| Formula | Space group | System | experimental value | Method | Remark | Electron affinity χ [eV] |
|---|---|---|---|---|---|---|
| GaP | - | (110) film, about 8 Å thick, with As for the outermost P | - | DFT-PBEsol | - | 4.09 |
| LiAlPI | R3m | (11-20) surface, 6.3 Å film | - | DFT (LDA) | doubtful: the cells may differ in a second way, such as a distortion that only some of them made, so their differences needn't come from the stated change | 3.67 |
| TiO2(010) surface | Pnma | d_slab = 3.7 Å | TiO2 (rutile, P42/mnm): electron affinity 3.9 eV (approximate) | hybrid DFT (HSE06) | - | 3.72 |
| BiTl2SbSe4(010) surface | C2/m | d_slab = 10.5 Å | - | hybrid DFT (HSE06) | - | 4.31 |
| wurtzite AlN | P63mc | (10-10) surface, 10.8 Å film | AlN (P63mc): electron affinity 1.9 eV | PBE0@PBE | - | 2.31 |
| wurtzite SiC(10-10) surface | - | film thickness: 10.7 Å, termination: H | - | DFT (LDA) | - | 2.46 |
| InTe | P6_3/mmc | two-dimensional structure, 3-layer-thick film | - | DFT (LDA) | - | 4.29 |
| Mo2S3Se | - | sheet | - | revTPSS | doubtful | 3.88 |
| galena (PbS) | Fm-3m | (001) surface, 9.0 Å film | PbS (Fm-3m): electron affinity 4.6 eV (300 K) | r2SCAN+rVV10 | - | 3.36 |
| zincblende AlP(110) surface | - | d_slab = 11.6 Å | - | rSCAN | - | 4.51 |
| CrVP2Se8 | C2 | two-dimensional structure, 2-layer-thick film | - | hybrid DFT (HSE06) | doubtful: this k-mesh is coarse for a metal | 4.64 |
| Hf2SeS3 | - | sheet | - | vdW-DF-cx | - | 5.20 |
| tungstenite (WS2) | P6_3/mmc | two-dimensional structure, 2-layer-thick film | WS2 (R3m): electron affinity 3.62 eV (film, 1 layer, inverse photoemission with UPS) | DFT (LDA) | - | 4.25 |
| wurtzite AlAs(11-20) surface | P6_3mc | d_slab = 4.0 Å | AlAs (zincblende, F-43m): electron affinity 3.5 eV (298 K) | r2SCAN+D3(BJ) | - | 3.64 |
| TiZrS2Se2 | Pm | two-dimensional structure, 2-layer-thick film | - | DFT (r2SCAN) | doubtful | 5.57 |
| CrI3 | P3112 | sheet, 1 layer | - | DFT (LDA) | - | 4.77 |
| Ga2AlInS6(010) surface | Cm | d_slab = 7.4 Å | - | DFT-PBEsol | - | 4.68 |
| TiZrO4(001) surface | P2_1 | d_slab = 15.4 Å | - | vdW-DF-C09 | - | 1.51 |
| TiZrSeS5 | Pm | two-dimensional structure, 1 monolayer | - | DFT (LDA) | doubtful | 5.48 |
| monoclinic InSe | C2/m | two-dimensional structure, 1 monolayer | InSe (layered, R3m): electron affinity 4.45 eV (few layers) | PBEsol+D3 | - | 3.78 |
| Cd2ZnSTe2 | Cm | (010) surface, 8.8 Å film | - | DFT-PBE | - | 3.94 |
| In2SeS | P3m1 | two-dimensional structure, 2-layer-thick film | - | DFT (LDA) | - | 4.94 |
| InSbTe3 | - | two-dimensional structure | - | DFT-PBEsol | doubtful | 4.59 |
| CdI2-type GeI2 | - | two-dimensional structure, 2-layer-thick film | - | rev-vdW-DF2 | - | 3.99 |
| GeAsSe | - | sheet | - | DFT-PBE | - | 3.75 |
| gamma-AlH3(010) surface | - | d_slab = 3.7 Å | - | revPBE+D3(BJ) | - | 2.51 |
| MnCdSSe(11-20) surface | R3m | d_slab = 3.8 Å | - | DFT-PBEsol | not the ground state | 4.36 |
| t-ZrO2(101) surface | - | d_slab = 11.8 Å | ZrO2 (phase not stated): electron affinity 2.5 eV | DFT-PBEsol | - | 3.20 |
| ScYO3(11-20) surface | P3m1 | d_slab = 5.3 Å | - | DFT-PBE | - | 1.59 |
| SnGeS2Se2 | - | two-dimensional structure | - | DFT (r2SCAN) | doubtful | 5.75 |
| BiSb7Te12 | R3m | two-dimensional structure, 2-layer-thick film | - | PBE+D3(BJ) | - | 4.25 |
| Ga3AsSb2(11-20) surface | P3m1 | d_slab = 6.3 Å | - | DFT-PBEsol | - | 4.74 |